Q: What does EAM (force field) give for cubic magnesium metal (Mg) (Im-3m, cubic)?
A: The volume is 22.6 Å^3/atom.
Experimentally, Mg (P63/mmc) has a volume of 23.79 Å³/atom (diffraction).

Task: estimate the PET-OMat-S+D3(BJ) (machine-learned potential) result for trigonal InGa5P3As3 (P3m1, trigonal) (at 4.5 GPa).
Answer: volume 21.2 Å^3/atom

Q: What does BLYP give for tetragonal Bi2IrCoO6 (P4mm, tetragonal)?
A: The density of electronic states g(E) within roughly 0.2 eV on either side of the Fermi level is 0.526 states/eV per atom, the spin polarization near EF is -43.94 % and the max. atomic spin moment ms is 1.040 μB.

Q: What does PBE+D3(BJ) give for AlB2N3 (P63/mmc) (at 6 GPa) (remark: doubtful)?
A: The reciprocal of the direction-averaged inverse hole effective mass is 2.749 m_e.

Task: estimate the HSEsol result for monoclinic HfPtSe4 (C2/m, monoclinic) (+1% biaxial strain in the (100) plane).
Answer: calculated bandgap 0.53 eV

Q: What does SevenNet-l3i5 (machine-learned potential) give for tetragonal CsKHCl (P4mm, tetragonal) (-1.2% uniaxial strain along [001])?
A: The elastic strain energy is 0.321 meV/atom and the stress along the uniaxial loading direction (positive for tension) is -0.245 GPa.

Q: What does AM05 give for monoclinic ordered Si1.5Ge1.5N4 (Pm, monoclinic) (+0.75% biaxial strain in the (010) plane)?
A: The calculated min. direct gap is 3.110 eV.

Q: What does PBE0 give for GaAlAs2 (P3m1) (P3m1 order with 33% unlike pairs)?
A: The calculated bandgap is 2.42 eV.

Task: estimate the DFT (PBE) result for monoclinic aluminium tantalate (AlTaO4) (Pc, monoclinic).
Answer: enthalpy of formation -2.86 eV per atom

Q: What does rev-vdW-DF2 give for InB2N3 (P3m1)?
A: The volumetric mass density is 4.589 g/cm3, the mean distance to the closest neighbouring atom is 1.778 Å, the unit-cell parameter a is 2.648 Å, the lattice constant c is 21.27 Å and the In-site bond distance averaged over the first neighbor shell is 2.288 Å.

Task: estimate the DFT (PBE) result for tetragonal WAl4 (I4/m, tetragonal) (+2.4% biaxial strain in the (100) plane, other dimensions held).
Answer: density of electronic states g(E) within roughly 0.2 eV on either side of the Fermi level 0.496 states/eV per atom, elastic strain energy 13.35 meV/atom and average in-plane stress (tensile positive) 5.644 GPa

Q: What does HSE06@PBE give for trigonal LaBiAl2O6 (P-3m1, trigonal)?
A: The calculated bandgap is 3.28 eV.

Q: What does DFT (PBEsol) give for monoclinic BaNi2As2 (C2/m, monoclinic) (+2.4% biaxial strain in the (001) plane)?
A: The unit-cell parameter a is 12.39 Å, the b-axis lattice constant is 4.211 Å, the lattice constant c is 4.098 Å, the volumetric mass density is 6.714 g/cm3, the mean distance to the closest neighbouring atom is 2.538 Å and the maximum first-shell bond length around barium is 4.211 Å.

Q: What does DFT-LDA give for cubic BaSrTiSnO6 (F-43m, cubic) (-4.5% biaxial strain in the (001) plane)?
A: The volume is 11.8 Å^3/atom.

Task: estimate the r2SCAN meta-GGA result for antiperovskite Ca3SnO.
Answer: volume 22.4 Å^3/atom
In experiments on it, the volume is 22.59 Å³/atom (diffraction).

Q: What does revPBE+D3(BJ) give for trigonal ordered CuGa0.5Al0.5O2 (P-3m1, trigonal) (+2% uniaxial strain along [0001]) (remark: doubtful)?
A: The reciprocal of the direction-averaged inverse hole effective mass is 1.831 m_e.